DFT results

1. Cr<sub>8</sub>Rh (I4/mmm, no. 139): r2SCAN + SOC anisotropy constant K -1.39 MJ/m³, magnetocrystalline anisotropy energy -0.13 meV per magnetic atom
2. FeB (Cmcm, no. 63): r2SCAN + SOC anisotropy constant K 0.60 MJ/m³, magnetocrystalline anisotropy energy 0.060 meV per magnetic atom [experiment: FeB (Pnma): magnetic anisotropy constant = 0.4 MJ/m³ (an effective constant for the orthorhombic crystal, at room temperature)]
3. MnPd3 (Fm-3m): r2SCAN + SOC anisotropy constant K 0.48 MJ/m³, magnetocrystalline anisotropy energy 0.18 meV per magnetic atom
4. Sr<sub>3</sub>RhO<sub>6</sub> (C2/m, no. 12): r2SCAN + SOC anisotropy constant K 0.15 MJ/m³, magnetocrystalline anisotropy energy 0.13 meV per magnetic atom
5. VMn<sub>2</sub>Pd<sub>6</sub> (Fmmm, no. 69): r2SCAN + SOC anisotropy constant K 0.027 MJ/m³, magnetocrystalline anisotropy energy 0.0074 meV per magnetic atom
6. V3Zn4 (P21/m): r2SCAN + SOC anisotropy constant K 0.020 MJ/m³, magnetocrystalline anisotropy energy 0.0060 meV per magnetic atom
7. WFe2Ir (P4/mmm): r2SCAN + SOC anisotropy constant K -14.6 MJ/m³, magnetocrystalline anisotropy energy -2.4 meV per magnetic atom
8. CrFe2Ni (I4/mmm): r2SCAN + SOC anisotropy constant K 0.66 MJ/m³, magnetocrystalline anisotropy energy 0.065 meV per magnetic atom, μ₀H_a 2.6 T, dimensionless magnetic hardness (κ) 1.44, BH_max limit 79 kJ/m³
9. Ba<sub>4</sub>Mn<sub>2</sub>O<sub>7</sub> (Cmce, no. 64): r2SCAN + SOC anisotropy constant K 0.077 MJ/m³, magnetocrystalline anisotropy energy 0.051 meV per magnetic atom
10. Zr<sub>3</sub>Co<sub>8</sub>Ni (R3m, no. 160): r2SCAN + SOC anisotropy constant K 0.15 MJ/m³, magnetocrystalline anisotropy energy 0.018 meV per magnetic atom, μ₀H_a 0.48 T, dimensionless magnetic hardness (κ) 0.57, BH_max limit 113 kJ/m³
11. NbV2Sb (Ama2): r2SCAN + SOC anisotropy constant K 0.0002 MJ/m³, magnetocrystalline anisotropy energy 0.0001 meV per magnetic atom
12. Ti<sub>3</sub>PtZn<sub>2</sub> (P4mm, no. 99): r2SCAN + SOC anisotropy constant K 0.23 MJ/m³, magnetocrystalline anisotropy energy 0.14 meV per magnetic atom
13. Ni2FeTe2 (P21/m): r2SCAN + SOC anisotropy constant K 0.97 MJ/m³, magnetocrystalline anisotropy energy 0.55 meV per magnetic atom, μ₀H_a 6.4 T, dimensionless magnetic hardness (κ) 2.89, BH_max limit 29 kJ/m³
14. MnAl<sub>2</sub>O<sub>4</sub> (Imma, no. 74): r2SCAN + SOC anisotropy constant K 0.046 MJ/m³, magnetocrystalline anisotropy energy 0.020 meV per magnetic atom
15. Co<sub>2</sub>ZnSn (P4/mmm, no. 123): r2SCAN + SOC anisotropy constant K 0.50 MJ/m³, magnetocrystalline anisotropy energy 0.084 meV per magnetic atom
16. TiVCu<sub>4</sub>Zn<sub>2</sub> (P4/mmm, no. 123): r2SCAN + SOC anisotropy constant K 0.012 MJ/m³, magnetocrystalline anisotropy energy 0.0075 meV per magnetic atom
17. Cr<sub>6</sub>Ni<sub>16</sub>Si<sub>7</sub> G phase: r2SCAN + SOC anisotropy constant K -0.14 MJ/m³, magnetocrystalline anisotropy energy -0.049 meV per magnetic atom
18. Cr<sub>2</sub>NiIr (P4/mmm, no. 123): r2SCAN + SOC anisotropy constant K -7.77 MJ/m³, magnetocrystalline anisotropy energy -1.2 meV per magnetic atom
19. LaFe (Fmmm, no. 69): r2SCAN + SOC anisotropy constant K 0.13 MJ/m³, magnetocrystalline anisotropy energy 0.044 meV per magnetic atom
20. Fe<sub>2</sub>CoB<sub>2</sub> (P4/mbm, no. 127): r2SCAN + SOC anisotropy constant K 0.59 MJ/m³, magnetocrystalline anisotropy energy 0.053 meV per magnetic atom, μ₀H_a 0.88 T, dimensionless magnetic hardness (κ) 0.51, BH_max limit 557 kJ/m³
21. antiperovskite Mn<sub>3</sub>IrN: r2SCAN + SOC anisotropy constant K 10.4 MJ/m³, magnetocrystalline anisotropy energy 1.3 meV per magnetic atom
22. Co<sub>2</sub>Pt (Pnma, no. 62): r2SCAN + SOC anisotropy constant K 0.22 MJ/m³, magnetocrystalline anisotropy energy 0.026 meV per magnetic atom, μ₀H_a 0.43 T, dimensionless magnetic hardness (κ) 0.40, BH_max limit 304 kJ/m³
23. Ni<sub>5</sub>PdCu<sub>6</sub> (Immm, no. 71): r2SCAN + SOC anisotropy constant K 0.13 MJ/m³, magnetocrystalline anisotropy energy 0.028 meV per magnetic atom
24. Fe<sub>4</sub>Ni<sub>5</sub>Rh<sub>2</sub> (P-1, no. 2): r2SCAN + SOC anisotropy constant K 1.05 MJ/m³, magnetocrystalline anisotropy energy 0.095 meV per magnetic atom, μ₀H_a 1.7 T, dimensionless magnetic hardness (κ) 0.75, BH_max limit 470 kJ/m³
25. MnPt2Te6 (C2/m): r2SCAN + SOC anisotropy constant K 0.79 MJ/m³, magnetocrystalline anisotropy energy 1.2 meV per magnetic atom
26. LaCoAsN (P4/nmm): r2SCAN + SOC anisotropy constant K -0.27 MJ/m³, magnetocrystalline anisotropy energy -0.11 meV per magnetic atom
27. MnCu<sub>4</sub>Zn<sub>15</sub> (P4/mmm, no. 123): r2SCAN + SOC anisotropy constant K 0.030 MJ/m³, magnetocrystalline anisotropy energy 0.049 meV per magnetic atom
28. Sr<sub>2</sub>EuAsCl<sub>3</sub> (P4/mmm, no. 123): r2SCAN + SOC anisotropy constant K -0.73 MJ/m³, magnetocrystalline anisotropy energy -0.99 meV per magnetic atom
29. Fe<sub>5</sub>Co<sub>3</sub> (I4/mmm, no. 139): r2SCAN + SOC anisotropy constant K -0.20 MJ/m³
30. HfVInC (P6<sub>3</sub>mc, no. 186): r2SCAN + SOC anisotropy constant K -0.11 MJ/m³, magnetocrystalline anisotropy energy -0.043 meV per magnetic atom
31. FeVAsO<sub>6</sub> (P4<sub>2</sub>nm, no. 102): r2SCAN + SOC anisotropy constant K 0.15 MJ/m³, magnetocrystalline anisotropy energy 0.040 meV per magnetic atom
32. Y<sub>5</sub>CoRh<sub>4</sub> (P4/mmm, no. 123): r2SCAN + SOC anisotropy constant K -0.044 MJ/m³, magnetocrystalline anisotropy energy -0.054 meV per magnetic atom